1. manganese tetrafluoride (#33): r2SCAN+U ρ_calc 3.83 g/cm3, formation energy ΔEcp relative to the most competing phases 6 meV per atom
2. cesium strontium chloride (#63): HSE06 calculated Eg^dir 6.80 eV
3. FrPbI3 (#62): r2SCAN+rVV10 net spin moment 0.0 μB/atom
4. LiAcS2 (#19): r2SCAN cell volume per atom 27 Å³ per atom
5. Mn4Rh (I4/m): r2SCAN maximum local magnetic moment 3.71 Bohr magnetons, saturation magnetic polarisation Js 0.00 T, modulus of the electron spin polarization P(EF) 0.0 %, energetic preference for ferromagnetism over the lowest-lying alternative ordering -301 meV per magnetic atom
6. iron(II) iodide (#72): r2SCAN+rVV10 ρ_calc 4.80 g/cm3, energy of cohesion 2.96 eV per atom [expt.: FeI2 (P-3m1): cohesive energy = 2.47 eV per atom (heats of formation); FeI2 (hexagonal, P-3m1): density = 5315 kg/m³ (298 K)]
7. cobalt monohydride (#186): r2SCAN ΔHf 0.2 eV per atom
8. wurtzite CoO (P63mc): r2SCAN+U+rVV10 transport spin polarization for the optimal current direction 0.0 %, maximum altermagnetic splitting ΔE_max 0.00 eV, mean altermagnetic spin-splitting energy ⟨ΔE⟩ 0.000 eV, stabilization energy of the best altermagnetic state over the best non-altermagnetic state -36.0 meV per magnetic atom
9. HgCr2Se3S (#44): r2SCAN ΔHf -0.7 eV per atom
10. TlMnSe2 (#119): r2SCAN ρ_calc 6.58 g/cm3, energy of cohesion 3.16 eV per atom, N(EF) 0.44 per eV per atom
11. Li5AlSi2 (#59): PBE ΔHf -0.3 eV per atom
12. Cs2La2CoS5 (P3m1): r2SCAN+rVV10 ΔHf -1.8 eV per atom
13. LuPd2Pb (#194): r2SCAN ρ_calc 12.13 g/cm3, formation energy ΔEcp relative to the most competing phases 31 meV per atom, energy of cohesion 4.53 eV per atom, N(EF) 0.45 per eV per atom
14. NaCuFe2S4 (P21/m): r2SCAN cell volume per atom 21 Å³ per atom
15. RuSbO4 (#109): r2SCAN maximum local magnetic moment 0.56 Bohr magnetons, saturation magnetic polarisation Js 0.00 T, energetic preference for ferromagnetism over the lowest-lying alternative ordering -12.5 meV per magnetic atom
16. MgZn (Pm-3m): r2SCAN ρ_calc 4.29 g/cm3, formation energy ΔEcp relative to the most competing phases 55 meV per atom, energy of cohesion 1.66 eV per atom, N(EF) 0.29 per eV per atom
17. RaBaFeTeO6 (#12): r2SCAN+U ΔHf -2.2 eV per atom
18. cesium magnesium iodide (#221): HSE06 calculated Eg^dir 2.54 eV [expt.: CsMgI3 (CsNiCl3 type, P63/mmc): band gap = 4.8 eV (approximate value)]
19. NdCuSb2 (P4/nmm): r2SCAN+rVV10 cell volume per atom 24 Å³ per atom [expt.: volume = 23.15 Å³/atom (diffraction)]
20. LiNiOF (#129): r2SCAN+U maximum local magnetic moment 1.66 Bohr magnetons, saturation magnetic polarisation Js 0.00 T, energetic preference for ferromagnetism over the lowest-lying alternative ordering -98 meV per magnetic atom
21. Cr2S3 (Pbcn): the learned potential PET-OMATPES, at its own relaxed structure and not DFT's volume after relaxation with a machine learning potential 16.68 Å³ per atom, MLIP formation energy (MLIP-relaxed structures) -1.072 eV per atom, MLIP energy above competing phases (MLIP-relaxed structures) 45 meV per atom [expt.: Cr2S3 (phase not stated): formation enthalpy = -432.3 kJ/mol (298.15 K)]
22. Pb2SnC12ClF5 (P1), no spin: r2SCAN+rVV10 ΔHf -1.0 eV per atom
23. TiSi2O6 (I-42d): r2SCAN ρ_calc 2.08 g/cm3, formation energy ΔEcp relative to the most competing phases 74 meV per atom, energy of cohesion 6.50 eV per atom
24. Ti2HgCBi2 (#194): r2SCAN bulk modulus B 48 GPa